Computed values

When W (Im-3m) is calculated with WC, the D(E) averaged from about 0.2 eV below to about 0.2 eV above EF is 0.467 states/eV per atom, the Fermi-surface average of vF is 8.257 10⁵ m/s, the ħω_p (directional average) is 7.842 eV and the direction-averaged resistivity scaling figure of merit (ρ0λ) is 7.821 10⁻¹⁶ Ω m². As measured, it has a plasma energy of 7 eV (infrared surface-wave interferometry). As measured, W (Im-3m) has a product of resistivity and mean free path of 10.1 10⁻¹⁶ Ω m² (film, by Fuchs' model, Fuchs-Sondheimer fit of resistivity against thickness).
When La2Ni2In (P4/mbm) (+4.5% shear strain between [110] and [001]) is calculated with PBEsol, the D(E) averaged from about 0.2 eV below to about 0.2 eV above EF is 0.664 states/eV per atom, the E_strained − E_unstrained is 5.642 meV per atom and the τ is 1.851 GPa.
When Fe2Co3Ag3 (P4mm) (+1.5% uniaxial strain along [001], other dimensions held) is calculated with PBE, the D(E) averaged from about 0.2 eV below to about 0.2 eV above EF is 0.784 states/eV per atom and the largest atomic spin magnetic moment is 2.881 Bohr magnetons.
We ran PBEsol on PdNiV (P4/nmm) and found that its D(E) averaged from about 0.2 eV below to about 0.2 eV above EF is 1.028 states/eV per atom, its near-EF spin polarization is 28.86 %, its largest atomic spin magnetic moment is 0.754 Bohr magnetons, its ħω_p (directional average) is 3.180 eV, its ab-plane unscreened plasma frequency is 3.349 eV and its Drude plasma energy ħω_p along the c axis is 2.811 eV.
When AuSbTe2 (R3m) is calculated with PBE (remark: doubtful), the D(E) averaged from about 0.2 eV below to about 0.2 eV above EF is 0.131 states/eV per atom.
We ran PBE on RbScCuN2 (P-4m2) and found that its D(E) averaged from about 0.2 eV below to about 0.2 eV above EF is 0.700 states/eV per atom.
We ran PBEsol on MnFeNi2 (I-4m2) and found that its D(E) averaged from about 0.2 eV below to about 0.2 eV above EF is 0.783 states/eV per atom, its Fermi-surface average of vF is 2.847 10⁵ m/s, its near-EF spin polarization is -28.09 % and its largest atomic spin magnetic moment is 3.142 Bohr magnetons.
We ran AM05 on Ru3Pb2Se2 (R-3m) and found that its D(E) averaged from about 0.2 eV below to about 0.2 eV above EF is 1.064 states/eV per atom, its near-EF spin polarization is -21.53 % and its largest atomic spin magnetic moment is 0.306 Bohr magnetons.
When Cu3PdN (Pm-3m) is calculated with PBE, the D(E) averaged from about 0.2 eV below to about 0.2 eV above EF is 0.111 states/eV per atom.
We ran PBE on Cd (P6/mmm) and found that its D(E) averaged from about 0.2 eV below to about 0.2 eV above EF is 0.390 states/eV per atom.
When PtPdNiSi6 (Imm2) is calculated with optB88-vdW, the D(E) averaged from about 0.2 eV below to about 0.2 eV above EF is 0.301 states/eV per atom.
When HfWS3Se (P3m1) is calculated with r2SCAN, the D(E) averaged from about 0.2 eV below to about 0.2 eV above EF is 0.252 states/eV per atom.